Simulation summary

Ag1 Er1 S2 (space group R-3m, #166) by r2SCAN meta-GGA => cell volume per atom 21.0 Å³/atom
C2 In2 Ti1 Zr3 (space group P3m1, #156) by PET-MAD-S 1.6 (machine-learned potential) => cell volume per atom 17.6 Å³/atom
Al1 Ga1 Y2 (space group P4/mmm, #123) by r2SCAN meta-GGA => cell volume per atom 23.0 Å³/atom
dicalcium germanide (space group Fm-3m, #225), -0.75% biaxial strain in the (001) plane by PET-OMat-S (machine-learned potential) => cell volume per atom 30.8 Å³/atom; vs expt.: unstrained Ca2Ge (P63mc): volume = 31.39 Å³/atom (diffraction)